Formula & Symmetry & System & Functional & Remark & Result & experiment \\
\hline
B2HfO6Pb & R-3 & - & LAK & - & electron effective mass 0.71 m0 & - \\
NaAgMnH6 & F-43m & - & HSE06 & - & calculated electronic band gap 2.25 eV & - \\
PtPd2Cu6 & C2/m & - & MACE-MPA-0 (machine-learned potential) & - & mean atomic volume 13.2 Å^3/atom & - \\
CdO & Fm-3m & - & MACE-MPA-0 (machine-learned potential) & - & mean atomic volume 13.6 Å^3/atom & volume = 12.94 Å³/atom (diffraction) \\
PtNi4 & I4/m & +2.4% biaxial strain in the (001) plane & LDA & - & magnetic moment per atom 0.56 Bohr magnetons per atom & - \\
BeZn2Se2Te & P3m1 & - & HSE06 & - & electron effective mass 0.16 m0 & - \\
Hg2CaGe (mercury calcium germanide) & Fm-3m & - & OFR2 & - & mean atomic volume 22.5 Å^3/atom & - \\
Cs3SbO4 & Imm2 & - & MACE-MPA-0+D3(BJ) (machine-learned potential) & - & formation enthalpy -1.74 eV per atom & - \\
RuCo3CuAl3 intermetallic & P4mm & - & PBEsol & - & magnetic moment per atom 0.40 Bohr magnetons per atom & - \\
Ge2Ru4Si2TaZr2 & Immm & - & HISS & - & mean atomic volume 15.3 Å^3/atom & - \\
F2O2Pd & P-1 & at 0.5 GPa & SevenNet-0+D3(BJ) (machine-learned potential) & - & mean atomic volume 12.2 Å^3/atom & - \\
NbS3Se5W3 & P3m1 & - & rev-vdW-DF2 & - & electronic density of states near the Fermi level (within about 0.4 eV) 0.249 states/eV per atom & - \\
Cs2H2Te & C2/c & - & HSE06 & - & calculated electronic band gap 3.48 eV & - \\
C26H16 & P-1 & at 2 GPa & r2SCAN+D3(BJ) & - & mean atomic volume 8.0 Å^3/atom & C26H16 (P-1) at ambient pressure: volume = 9.36 Å³/atom (123 K, diffraction) \\
Ru4PdGa5 intermetallic & P4/mmm & - & WC & - & formation enthalpy -0.36 eV per atom & - \\
B2CaF8 & P-3m1 & - & rev-vdW-DF2 & doubtful & electron effective mass 0.79 m0 & - \\
Na2O4SbTl & I-42m & - & PBEsol+D3(BJ) & - & harmonic average of the effective mass of holes over crystal directions 1.470 m0 & - \\
ordered Cd0.75Hg0.25Se & Pmm2 & - & r²SCAN & - & formation enthalpy -0.62 eV per atom & - \\
ClLa2O4Sm & P4/mmm & - & HSE12s & - & mean atomic volume 18.7 Å^3/atom & - \\
LaN2OTa & Fmmm & +3% uniaxial strain along [100] & PBEsol & - & harmonic average of the effective mass of holes over crystal directions 0.303 m0; energy relative to the unstrained structure 11.46 meV per atom; stress along the uniaxial loading direction (positive for tension) 9.344 GPa & - \\
MnPt3O8 (manganese platinum oxide) & R-3m & - & rev-vdW-DF2 & - & formation enthalpy -0.87 eV per atom & - \\
FePd4Ni4 & I4/mmm & - & r²SCAN & - & magnetic moment per atom 0.83 Bohr magnetons per atom & - \\
Cd3S2Se2Zn & P3m1 & - & LAK & - & mean atomic volume 26.8 Å^3/atom & - \\
Ba3YZn4 & P4/mmm & - & r²SCAN & - & mean atomic volume 30.4 Å^3/atom & - \\